## Al3AsGa3P5 (No. 1), under 2 GPa
HSE06@PBE results
calculated smallest direct gap: 2.281 eV

## MoN2Ta (No. 194), under biaxial strain of -0.75% in the (10-10) plane
MACE-MPA-0 (machine-learned potential) results
energy relative to the unstrained cell: 2.541 meV/atom
mean in-plane stress, positive in tension: -5.155 GPa

## NbSe4V (No. 187)
LDA results
energy of formation: -0.8 eV/atom

## CGePbSn (No. 115), under biaxial strain of -2.4% in the (001) plane
PBE+D3(BJ) results
mean in-plane stress, positive in tension: -1.690 GPa

## NbSe4Y (No. 187)
optB88-vdW results
energy of formation: -1.0 eV/atom

## Si2TaZr (No. 25)
PBE results
volume: 17 Å³/atom

## ordered W0.5Mo0.5Se0.25S1.75 (No. 8)
r2SCAN+rVV10 results
remark: doubtful
mean electron mass: 0.54 m_e

## GaAl6NAs6 (Imm2)
PET-OMAD-S+D3(BJ) (machine-learned potential) results
energy of formation: -0.4 eV/atom

## B2 HfRu (Pm-3m)
PW91 results
bulk modulus: 199 GPa

## B2Fe4MnP (No. 140), under biaxial strain of -1.5% in the (100) plane
LDA results
density of states within about 0.4 eV of the Fermi level: 1.101 states/eV per atom
spin polarisation near the Fermi level: -12.36 %
largest spin moment on one atom: 1.544 μB

## ordered Ta0.5Nb0.5Mo (No. 10), +3.6% [100] uniaxial strain
rSCAN results
density of states within about 0.2 eV of the Fermi level: 0.637 states/eV per atom
mean Fermi velocity: 6.372 10⁵ m/s

## SrFe2PbO6 (P4/mmm), at 8 GPa
LDA results
remark: doubtful
net moment: 0.6 μB/atom

## strontium titanate (No. 194)
r²SCAN results
energy of formation: -3.4 eV/atom
experiment: SrTiO3 (Pm-3m): formation enthalpy = -1671 kJ/mol (298 K, Kubaschewski's thermochemical tables)

## AgCl2Li (No. 166)
SevenNet-l3i5 (machine-learned potential) results
lowest optical phonon at the zone centre (negative if imaginary): 65.07 cm⁻¹

## WMoO6 (P21)
PBE results
remark: doubtful: it includes the strain energy of another functional's geometry
energy of formation: -2.0 eV/atom

## ordered W0.5Mo0.5S2 (No. 187), under biaxial strain of +1% in the (0001) plane
PET-OMat-S+D3(BJ) (machine-learned potential) results
volume: 18 Å³/atom

## AgAuSn2 (No. 156)
PBEsol results
density of states within about 0.4 eV of the Fermi level: 0.371 states/eV per atom

## CHg2Na2Se (No. 187)
vdW-DF-cx results
remark: doubtful: it relaxed to a cell whose proportions differ from the given one's by over 8%
calculated band gap: 0.0 eV

## SSeW, 2D form, both in-plane lattice constants changed by -0.75%
PBE results
remark: doubtful
electron affinity: 4.0 eV

## AlCoRuTa (No. 99), under 2 GPa
PBEsol results
remark: without LO-TO splitting
top optical phonon: 380 cm-1

## marcasite-type osmium diphosphide (No. 58), +1.6% [010] uniaxial strain
PBE results
longest distance from Os to its first shell of neighbours: 2.400 Å
mean transverse strain: -0.253 %

## Na2O8SeV3 (No. 166)
PBE+U results
lattice constant a: 6.216 Å
lattice constant c: 15.29 Å

## CoNi4Si10 (No. 87), under biaxial strain of +2% in the (001) plane
r²SCAN results
strain normal to the (001) plane: -2.283 %

## Fe2MnPd7Pt2 (No. 25), at the lattice parameters of MnFe2Pt2Ni7
PBEsol results
density of states within about 0.4 eV of the Fermi level: 0.903 states/eV per atom
spin polarisation near the Fermi level: -20.46 %
largest spin moment on one atom: 3.424 μB